DFT-HSE06 predicts that Ir_Hf in tetragonal hafnium oxide (remark: this charge state isn't settled) has a nearest-neighbour Ir–O distance, charge state +7 of 1.78 angstrom, a Δr(Ir) from the lattice site, q = +7 of 0.34 angstrom, a nearest-neighbour Ir–O distance, charge state +6 of 1.85 angstrom, a Δr(Ir) from the lattice site, q = +6 of 0.33 angstrom, a nearest-neighbour Ir–O distance, charge state +2 of 1.89 angstrom and a Δr(Ir) from the lattice site, q = +2 of 0.50 angstrom.
LAK with a full core hole on r2SCAN geometries gives an O atom (neighbours Ga at 1.90 Å (which has 4 O), Zn at 1.97 Å (4 O), In at 2.24 Å (5 O), In at 2.28 Å (6 O)) in amorphous InGaZnO4 quenched at 270 K/ps (pristine, quenched model 8, 1 eV broadening, energies calibrated against the measured ZnO peak) (remark: such values missed their lab check; a learned potential made the glass) an oxygen K-edge photoabsorption onset (defined by σ reaching 0.25 Mb) of 532.50 eV, a center of gravity of the O K-edge absorption from 528 to 548 eV of 538.16 eV, an energy position of peak 1 of 2 in the O K-edge X-ray absorption near-edge structure of 534.8 eV and an O K-edge NEXAFS peak energy (2nd peak out of 2) of 537.9 eV.
r2SCAN+rVV10//rev-vdW-DF2 predicts that MoO2Br2 on the Si-terminated tetragonal MoSi2(112) surface at an initial I coverage of 5.6 atoms/nm² (supercell area of 1.24 nm²) (remark: the same calculation in rev-vdW-DF2 missed its lab check on clean surfaces; the surface itself rearranges; the layer rearranges into a higher form than its reference, and a lower one may exist; an adsorbed state may be short-lived; the search may have missed a lower arrangement of the layer) has a ΔE_ads relative to the clean surface (positive = weaker adsorption) of 0.64 eV.
BEEF-vdW on rev-vdW-DF2 geometries predicts that an ordered monolayer of the phosphonic acid C11H25O3P (R-PO(OH)2 → RPO3H* + ½ H2, R = undecyl) on pristine (110) facet of Ta (5.21 × 10¹⁴ molecules/cm², 2 per cell) (remark: not checked against measurements) has an energy of reaction per attached molecule starting from the unfunctionalised substrate and the gas (negative if downhill) of -3.07 eV and a substrate workfunction (WF) before SAM deposition of 5.01 eV.
RPBE on rescaled PBEsol geometries gives atomic iodine adsorbed on the (111) surface of copper (#225) (vicinal (332) face without reconstruction, 11.7 Å terraces separated by close-packed B ledges (triangular microfacets), one iodine atom per 7.6 Å of ledge, I occupying an hcp hollow at the ledge and bonding to 1 ledge and 2 terrace Cu) (remark: not checked against measurements) an energy relative to the most stable terrace site of -0.10 eV.
DD-RSH-CAM gives Zn_Ta in orthorhombic strontium bismuth tantalate (#36) (remark: a charge may not be stable; the carriers may be the host's own) an ε(3+/2+) − Ev of 0.02 eV.
CCSD(T)//ωB97X-D3(BJ) predicts that the gas-phase dissociative ionization e⁻ + BMe2(dmae) → BMe2⁺ + dmae + 2 e⁻ (dmae: 2-dimethylaminoethoxo) (remark: not checked against measurements) has a thermodynamic threshold energy at 0 K of 12.17 eV.
rev-vdW-DF2 gives the reaction 5 Ti(C6H6)2(g) + 3 SiCl4(g) + 6 H2(g) → Ti5Si3(s) + 10 C6H6(g) + 12 HCl(g) (remark: this method missed its lab check, putting depositions too far uphill) a reaction energy (electronic) of 3.23 eV, a ΔrG at 200 °C, pi = 1 bar for every gas of -2.35 eV, a ΔrG at 300 °C, pi = 1 bar for every gas of -3.54 eV and a ΔrG at 400 °C, pi = 1 bar for every gas of -4.70 eV.
DFT-r2SCAN gives the In_Ga–Zr_Ga pair in beta-gallium oxide (charge +1, on the Ga site with 6 O at 1.94 to 2.07 Å, atom: In with 6 O at 2.06 to 2.23 Å, part of the defect) a ground-state Bader charge of In of 1.97 e.
rev-vdW-DF2 predicts that the band of the bend of CH bonded to two C and Ru (the 3rd highest in wavenumber of 7 such; 2 modes per cell) at the reacting site after the step RuCp2 → Ru(C5H5)* + C5H5* on O/Ru(0001) at θ = 1/4 ML, hcp hollow sites, (2×2) (1.0 nm² surface cell) (remark: such values missed their lab check in r2SCAN+rVV10; another conformer than in r2SCAN+rVV10; the product may have lower forms) has a harmonic freq. (intensity-weighted avg.) of 1219 cm⁻¹.
r2SCAN+rVV10 gives the band of the bend of SiH bonded to three Si (4 modes per cell) beside the reacting site before the step SiH2Cl2(g) → SiH2Cl* + Cl* (at two bonded surface atoms (bare Ge and bare Ge)) on otherwise H-covered Si(110) (1.3 nm² cell) (remark: not checked against measurements) an IR intensity per cell with the field normal to the surface of 1.8 km/mol.
harmonic transition-state theory on r2SCAN+rVV10//rev-vdW-DF2 predicts that the surface reaction Si2H6(ads) → 2 SiH3(ads) on Mo(110) with (CH3)3CN preadsorbed at a coverage of 1.7 nm⁻² (supercell area of 1.75 nm²) (remark: the same calculation in rev-vdW-DF2 missed its lab check on clean surfaces' barriers; an adsorbed state may be short-lived; only a state on top of the layer, and a chemisorbed one may have been missed; it may split as it lands; the path may rise further; only an estimate, as no saddle converged; further bonds break past the saddle) has a log10 of the forward rate constant in s⁻¹ at 200 °C of 7.0, a log10 of the forward rate constant in s⁻¹ at 300 °C of 7.6 and a log10 of the forward rate constant in s⁻¹ at 400 °C of 8.1.
HSE06-D3(BJ)//r2SCAN+rVV10 predicts that the reaction O-AlMe2* + glycol → O-AlMe(OCH2CH2OH)* + CH4 (co-reactant's ligand exchange; following O-H* + AlMe3 → O-AlMe2* + CH4; the grafted Al is bonded to one O and one OH of the surface) on (101) surface of α-cristobalite SiO2 with 4.9 Q³ silanols per nm² (cell area 1.63 nm²) (remark: not checked against measurements; includes a rearrangement of the surface) has an adsorption energy prior to reaction (negative values indicate binding) of -1.24 eV.
optB86b-vdW on r2SCAN geometries gives Ge diffusion via vacancies in niobium trialuminide (#139) (on the Al sublattice, in a pair with one Al vacancy) (remark: not checked against measurements; activation energies built on it missed their lab check) an Em in the (001) plane of 1.01 eV, an upper bound on the migration barrier for three-dimensional diffusion of 1.32 eV and a maximum saddle-point energy of the dopant-moving jumps, with the lowest dopant–vacancy pair as zero of 0.83 eV.
r2SCAN+rVV10 gives W(CO)6 on the fluorinated rutile TiO2(110) surface carrying 5.2 terminal and 5.2 bridging F atoms per nm² (non-dissociative adsorption, θ = 0.87 nm⁻²) (remark: not checked against measurements; the gap nearly closes, so it's sensitive to the cell and method; depends on the slab's thickness; the surface is metastable, as it has a lower form) an Ead (negative values indicate attraction to the surface) of -0.50 eV.
harmonic transition-state theory on r2SCAN+rVV10//rev-vdW-DF2 gives the fragmentation of surface-bound Ir(cyclo[C(CH2CH2)CHCHCHCH])(chd) into Ir(chd) and cyclo[C(CH2CH2)CHCHCHCH] adsorbates on iridium (100) (chd: 1,3-cyclohexadiene) (remark: the same calculation in rev-vdW-DF2 missed its lab check on barriers; an adsorbate's ring lies on the surface, and has nearly left its metal) a log10 of the forward rate constant in s⁻¹ at 200 °C of 5.8, a log10 of the forward rate constant in s⁻¹ at 300 °C of 7.1 and a log10 of the forward rate constant in s⁻¹ at 400 °C of 8.0.
LAK on r2SCAN geometries predicts that an O atom (bonded to 2 Ga and 1 Zn; 3.87 Å from the defect) at an O vacancy with one H 4.2 Å away (charge -1; as H on metal; the missing O was bonded to 2 In and 2 Ga; the metals nearest to the vacant site are In at 1.6 Å, Zn at 1.8 Å, Ga at 1.9 Å, Ga at 3.1 Å and Ga at 3.6 Å) in amorphous In-Ga-Zn oxide (In:Ga:Zn = 2:3:1) (remark: such values missed their lab check; a learned potential made the glass; it may ionize in a larger cell; metals trap two of the electrons, and in HSE06 such forms are almost never as stable as charge +1) has a ¹⁷O C_Q of 5.90 MHz.
DFT-r2SCAN predicts that an In atom (with a share of the trapped electrons; neighbours O at 2.10, 2.20 and 2.21 Å; nearest metal In at 2.86 Å; 1.7 Å from the defect) at an O vacancy with one H 3.1 Å away (charge -1; as H on metal; the missing O was bonded to 1 In, 1 Ga and 2 Zn; the metals nearest to the vacant site are In at 1.7 Å, In at 2.1 Å, Zn at 2.2 Å, Ga at 2.7 Å and Zn at 3.2 Å) in amorphous In-Ga-Zn oxide (In:Ga:Zn = 1:1:2) (remark: such values missed their lab check, which had only other elements; a learned potential made the glass; metals trap two of the electrons, and in HSE06 such forms are almost never as stable as charge +1; includes a lasting rearrangement of the glass) has a ¹¹⁵In nuclear quadrupole coupling constant (C_Q) of -255 MHz and an EFG tensor asymmetry of 0.41.
DFT-PBEsol gives Cu diffusion in fcc Rh along the Σ3 (112) symmetric tilt grain boundary with tilt axis [1-10] (remark: the same calculation in r2SCAN missed its lab check) a sum of migration energy along [1-10] and any defect formation energy of 2.70 eV, a sum of migration energy along [11-1] and any defect formation energy of 2.70 eV, a minimum activation energy over directions, referenced to bulk diffusion of -1.09 eV and a minimum Qgb plus segregation energy, relative to lattice diffusion of -1.25 eV.
r2SCAN ΔSCF gives a Zn atom (with a share of the trapped electrons; neighbours O at 1.96, 2.02 and 2.10 Å; nearest metal Zn at 2.48 Å; 1.66 Å from the defect) at an O vacancy with one H 2.6 Å away (charge -1; as H on metal; the missing O was bonded to 1 Ga and 3 Zn; the metals nearest to the vacant site are Ga at 1.5 Å, Zn at 1.7 Å, Zn at 1.8 Å, Zn at 3.0 Å and Ga at 3.3 Å) in amorphous phase of In-Ga-Zn-O with 1:3:2 cation stoichiometry (remark: not checked against measurements; a learned potential made the glass; metals trap two of the electrons, and in HSE06 such forms are almost never as stable as charge +1; without the cell's charged background, about 0.2 eV higher per unit of positive charge) a core-electron binding energy shift ΔCEBE of Zn 2p from the Zn mean in the defect-free film of 0.04 eV.
DD-RSH-CAM gives Be_Ti in cubic strontium titanate an ε(2+/1+) − Ev of 1.60 eV, an Ec − ε(2+/1+) of 2.67 eV, an ε(1+/2-) − Ev of 1.61 eV and an Ec − ε(1+/2-) of 2.66 eV.
r2SCAN+rVV10 gives SiMe3(NHSiMe3) adsorbed on Si0.5Ge0.5(100)-(2×1), with one Cl on each dimer atom (non-dissociative adsorption, θ = 0.82 nm⁻²) (remark: one random arrangement of the alloy) a distortion energy of the surface on adsorption of 0.00 eV, an E_def(adsorbate) of 0.01 eV, an E_int between the deformed adsorbate and surface of -0.50 eV and a non-local dispersion part of the adsorption energy of -0.37 eV.
r2SCAN on r2SCAN+rVV10 geometries gives a surface Si atom (bonded to 4 N, and to N of the adsorbate; 1.5 Å below the adsorbate-free surface's top heavy atom) beside intact adsorbed NH3 on amorphous Si3N4 surface with F and NH densities of 4.3 and 4.3 nm⁻², respectively (adsorbate coverage of 0.86 per nm²) (remark: one small patch, and a learned potential made the glass; the surface is metastable, as it has a lower form) a Bader charge on Si in the ground state of 3.07 e and a QTAIM charge of Si in the presence of the core hole, including the hole's charge of 2.89 e.
DFT-HSE06 gives an O vacancy with 2 N in place of 2 O beside it near the interface of amorphous SiO2 on amorphous InGaZnO4 (0.3 Å into the amorphous SiO2 from interface 1) (remark: one site in one model; the defect moves or rebonds away from this site) a net magnetic moment (spin only) in charge state +1 of 1 μ_B and a highest Hirshfeld atomic spin density, on N, q = +1 of 0.76 μ_B.
HSE06 on r2SCAN geometries gives In2O3 (Ia-3) with Bi on 6.25% of the In sites (1.9×10²¹ cm⁻³) (periodic array of neutral dopants, site beside 6 O, at the undoped r2SCAN lattice, site symmetry -3, no spin-orbit coupling) (remark: not checked against measurements; another form is close in energy, and other methods may prefer it) a change in energy with doping of the lowest level arising from valence band edge splitting of -0.094 eV, a weight of the lowest split VBM level in the spectral function of 54 %, a doping-induced shift of the second-lowest VBM-derived level of -0.006 eV and a share of the valence-band-edge spectral weight in the second-lowest split level of 40 %.
RPBE on r2SCAN geometries gives Zn_i in vanadium aluminum carbide (#194) (remark: not checked against measurements) an E_sol(Zn) vs. bulk Zn of 2.79 eV.
DFT-PBEsol gives the tungsten(301) surface (#229) (unreconstructed (100) vicinal) (remark: not checked against measurements) an E_vac − EF of 4.17 eV. Experiment gives W (Im-3m) a work function of 4.55 eV (experimental value from the review of Kawano).
r2SCAN with semicore states gives a Ga atom (bonded to 5 O at 1.87 to 2.14 Å) in amorphous In-Ga-O with In:Ga = 2:1 (pristine, quenched model 8) (remark: such values missed their lab check; a learned potential made the glass) a ⁷¹Ga quadrupolar coupling constant C_Q of 16.7 MHz.
ωB97M-V/SMD//B3LYP-D4 gives the first intermediate in the aqueous cleavage of the Si-O bond of Si(OH)2F-OH by HF with HCl (3 further explicit waters, etchant at 1 mol/L, its parts already together, associative path; at this point: adduct) a Wiberg bond index (WBI) for the Si-O bond to the departing group of 0.64, an intrinsic atomic orbital (IAO) charge on the Si center of 1.97 e and an IAO charge q(O) of the leaving atom of -0.85 e.
r2SCAN ΔSCF gives an O atom (neighbours Ga at 1.87 Å (which has 4 O), Ga at 1.94 Å (4 O), Zn at 2.06 Å (3 O), Zn at 2.07 Å (5 O); 3.0 Å from the defect) at an O vacancy (charge 0; the missing O was bonded to 2 Ga and 1 Zn; nearest metals Zn at 1.3 Å, Ga at 1.6 Å, Ga at 2.8 Å, Ga at 3.2 Å and Ga at 3.5 Å) in amorphous Ga-Zn-O with Ga:Zn = 2:1 (remark: not checked against measurements; a learned potential made the glass; includes a lasting rearrangement of the glass) a core-electron binding energy shift ΔCEBE of O 1s from the O mean in the defect-free film of 0.15 eV.
DFT-r2SCAN predicts that Sc_Ti in titanium nitride (#225) (remark: not checked against measurements) has a solution energy of Sc relative to bulk Sc and bulk Ti of -0.37 eV.
G0W0@ωB97X-D3(BJ)//ωB97X-D3(BJ) gives gaseous GeH2(AsH3) (name: (arsine)dihydridogermanium) a binding energy of occupied level 1 counted down from the HOMO, degenerate levels counted once of 8.3 eV, a binding energy of occupied level 2 counted down from the HOMO, degenerate levels counted once of 10.8 eV, a binding energy of occupied level 3 counted down from the HOMO, degenerate levels counted once of 11.1 eV, a binding energy of occupied level 4 counted down from the HOMO, degenerate levels counted once of 14.3 eV and a binding energy of occupied level 5 counted down from the HOMO, degenerate levels counted once of 16.7 eV.